{"compound": "TlSe-type In0.5Ga0.5Te", "space_group": "I4/mcm", "system": "at a pressure of 2 GPa", "method": "r²SCAN", "change in volume [%]": -6.969}
{"compound": "InGaAlAs3", "space_group": "P3m1", "method": "r²SCAN", "lattice constant a [Å]": 4.110, "lattice constant c [Å]": 10.11, "density [g/cm³]": 4.901, "mean distance to the nearest neighbour [Å]": 2.482, "shortest distance from In to its first shell of neighbours [Å]": 2.579, "longest distance from In to its first shell of neighbours [Å]": 2.635}
{"compound": "CaMg2As2", "space_group": "P-3m1", "method": "PBEsol+D3(BJ)", "calculated band gap [eV]": 1.21}
{"compound": "CaSO4", "space_group": "Cmcm", "method": "DSH", "calculated smallest direct gap [eV]": 10.20}
{"compound": "MgScIrNi", "space_group": "F-43m", "method": "PBEsol", "elastic Debye temperature [K]": 318.8}
{"compound": "YHf2N3", "space_group": "P-3m1", "system": "uniaxial [0001] strain of +1%", "method": "HSE06", "remark": "without LO-TO splitting", "top optical phonon [cm⁻¹]": 524}
{"compound": "LuRu2P2", "space_group": "I4/mmm", "method": "MS-PBEl", "density of states within about 0.2 eV of the Fermi level [states/eV per atom]": 0.347}
{"compound": "griceite (LiF)", "method": "HSE06+BSE", "binding energy of the lowest direct exciton [eV]": 2.147, "energy of the lowest bright exciton [eV]": 9.334, "refractive index at 589 nm with excitons": 1.480, "measured": "exciton binding = 1.6 eV (an estimate from experimental data aided by calculation), refractive index = 1.3915 (NaCl type)"}
{"compound": "GePb2SiC3Sn", "space_group": "P1", "method": "r²SCAN", "highest zone-centre vibration of the computed cell [cm⁻¹]": 715.9, "energy of mixing from GeSi3C3Sn and GePb3C3Sn in the Cm structure [meV/atom]": -6.438}
{"compound": "ordered W0.5Mo0.5Rh", "space_group": "Pmm2", "method": "PBEsol+DMFT", "largest lasting moment of a d shell in the paramagnet [μB]": 0.135, "largest instantaneous moment of a d shell [μB]": 1.777, "mass enhancement of the quasiparticles": 1.090}
{"compound": "L12 PtNi3", "space_group": "Pm-3m", "method": "PBEsol+DMFT", "largest lasting moment of a d shell in the paramagnet [μB]": 0.327, "largest instantaneous moment of a d shell [μB]": 1.056, "mass enhancement of the quasiparticles": 2.016}
{"compound": "zincblende InP", "space_group": "F-43m", "method": "AFQMC", "cohesive energy [eV/atom]": 3.386, "measured": "cohesive energy = 159 kcal/mol (zincblende)"}
{"compound": "Ca2CuNi2", "space_group": "Immm", "method": "r2SCAN+rVV10", "energy of formation [eV per atom]": -0.09}
{"compound": "FrGaO2", "space_group": "I-42d", "system": "under biaxial strain of -1.2% in the (001) plane", "method": "HSE12", "calculated smallest direct gap [eV]": 5.073}
{"compound": "In2Al5As4Bi3", "space_group": "R3m", "system": "-1.6% uniaxial strain along [1-100]", "method": "MACE-MPA-0 (machine-learned potential)", "remark": "without LO-TO splitting", "top optical phonon [cm⁻¹]": 343}
{"compound": "Ga5N2As3", "space_group": "R3m", "system": "at a pressure of 3 GPa", "method": "r²SCAN", "lattice constant a [Å]": 3.656, "lattice constant c [Å]": 45.08, "density [g/cm³]": 5.742, "mean distance to the nearest neighbour [Å]": 2.152, "shortest distance from Ga to its first shell of neighbours [Å]": 1.922, "longest distance from Ga to its first shell of neighbours [Å]": 2.415}
{"compound": "CdZnSeTe", "space_group": "Pmm2", "system": "+3% biaxial strain in the (001) plane, other dimensions held", "method": "HSE06", "calculated band gap [eV]": 1.32}
{"compound": "LaYCu2S4", "space_group": "P-3m1", "system": "+1.5% biaxial strain in the (11-20) plane", "method": "r²SCAN", "calculated band gap [eV]": 2.01}
{"compound": "ordered Mo0.25W0.75", "space_group": "P2/m", "method": "PBEsol", "density of states within about 0.2 eV of the Fermi level [states/eV per atom]": 0.490, "mean Fermi velocity [10⁵ m/s]": 7.416, "Drude plasma energy (mean over directions) [eV]": 7.847, "resistivity times mean free path, ρλ (mean over directions) [10⁻¹⁶ Ω m²]": 7.464}
{"compound": "NbMoV2C2", "space_group": "P4mm", "method": "TPSS", "density of states within about 0.4 eV of the Fermi level [states/eV per atom]": 0.608}
{"compound": "InGa2BN4", "space_group": "Pm", "method": "WC", "remark": "doubtful: it includes the strain energy of another functional's geometry", "energy of formation [eV per atom]": -0.45}
{"compound": "Ca3BAsO3", "space_group": "P63/mmc", "method": "LDA", "calculated band gap [eV]": 2.46}
{"compound": "KRbCaZn2Se4", "space_group": "Cm", "method": "r²SCAN", "energy of formation [eV per atom]": -1.39}
{"compound": "Rh2Sb", "space_group": "P63/mmc", "method": "HSE12s", "calculated band gap [eV]": 0.00}
{"compound": "MgZnPb2As4", "space_group": "I-4", "system": "uniaxial [100] strain of -1.2%", "method": "PBEsol", "lowest optical phonon at the zone centre (negative if imaginary) [cm⁻¹]": 42.41}
{"compound": "BaSrIn2O6", "space_group": "Fm-3m", "method": "LDA", "energy of formation [eV per atom]": -2.04}
{"compound": "Co2NiCu3Sn6", "space_group": "R-3", "system": "at a pressure of 12 GPa", "method": "r²SCAN", "change in volume [%]": -8.432}
{"compound": "TaVS5", "space_group": "P-1", "method": "r²SCAN", "elastic Debye temperature [K]": 351.9}
{"compound": "Ga2Al2N3As", "space_group": "P3m1", "system": "at a pressure of 20 GPa", "method": "PBEsol", "remark": "without LO-TO splitting", "top optical phonon [cm⁻¹]": 763}
{"compound": "SrLiSb", "space_group": "P-6m2", "system": "on the lattice of SrLiBi", "method": "PBEsol", "remark": "without LO-TO splitting", "top optical phonon [cm⁻¹]": 356}
{"compound": "Sc3Zn2Ga", "space_group": "P4/mmm", "method": "HSEsol", "calculated band gap [eV]": 0.00}
{"compound": "K2BaSrSb2", "space_group": "P-4m2", "method": "PBEsol", "energy of formation [eV per atom]": -0.74}